Computed values

[optB88-vdW] Hf2ZrSe4Te2 (P3m1): theoretical E_gap = 0.00 eV
[optB88-vdW] ordered In0.25Al0.75P0.75As0.25 (P3m1): theoretical E_gap = 1.46 eV
[HSE06] Pt, -0.5% (110) biaxial strain: theoretical E_gap = 0.00 eV; vs measured: unstrained Pt (Fm-3m): band gap 0 eV (a metal, no gap)
[rSCAN] In3BP3Sb (Amm2): theoretical E_gap = 0.54 eV
[HSE06] Sr3InO (Pm-3m), on the lattice of Ba3InO: theoretical E_gap = 0.00 eV
[PBEsol] ordered ZnS0.2Se0.8 (I-4): theoretical E_gap = 1.39 eV; vs measured: ZnS0.2Se0.8 (P63mc): band gap 2.84 eV (nanostructure, UV-vis absorption edge)
[optB88-vdW] ordered MgZn0.5Cd0.5In (P-4m2): theoretical E_gap = 0.00 eV
[LDA] Ba2PdPtGe6 (Amm2): theoretical E_gap = 0.00 eV
[HSE06] NaBaZr2O6 (P4/mmm), with the lattice vectors of NaBaNb2O6: theoretical E_gap = 0.00 eV
[SCAN0] ordered In0.25Ga0.75N (P-4m2), +2.25% [100] uniaxial strain: theoretical E_gap = 2.83 eV; vs measured: In0.25Ga0.75N (alloy, P63mc): band gap 2.55 eV (film, 105 nm, 295 K, optical transmission)
[HSE06] Rh3IrAl4 (P4/mmm): theoretical E_gap = 0.00 eV
[HSE06] Zr2TaN3 (C2/m): theoretical E_gap = 0.00 eV